Crystal, Symmetry, Case, Functional, Result, lab value
rhombohedral CdGa4P4Se, "R3m, rhombohedral", -0.5% uniaxial strain along [0001], MACE-MPA-0 (machine-learned potential), mean atomic volume 22.3 Å3/atom, -
trigonal PtZr2S3Se3, "P3m1, trigonal", -, LDA, computed band gap 0.31 eV, -
monoclinic AlGa3SiO8, "Cm, monoclinic", -, LDA, computed band gap 3.02 eV, -
Ga2AsN, Cm, -, HISS, computed band gap 1.91 eV, -
tetragonal Ba4Hf3O10, "I4/mmm, tetragonal", at 4 GPa, r²SCAN, cell parameter a 4.141 Å; cell length c 29.87 Å; calculated density 8.070 g/cm3; mean nearest-neighbour distance 2.233 Å; shortest Ba–neighbor distance in the first coordination shell 2.599 Å; maximum first-shell Ba–neighbour separation r_max 2.938 Å, -
monoclinic KAgZn3S2O2, "Cm, monoclinic", -, GGA-PBEsol, maximum zone-centre vibrational frequency of the computational cell 533.9 cm^-1, -
delafossite CuAlO2, "R-3m, rhombohedral", -, BEEF-vdW, mean atomic volume 10.4 Å3/atom, volume = 10.04 Å³/atom (diffraction)
rhombohedral ordered Mg0.4Cd0.6Se0.2Te0.8, "R3m, rhombohedral", +0.8% biaxial strain in the (10-10) plane, HSE, wavenumber of the lowest-lying optical phonon at the Brillouin zone centre (negative if imaginary) 23.15 cm^-1, -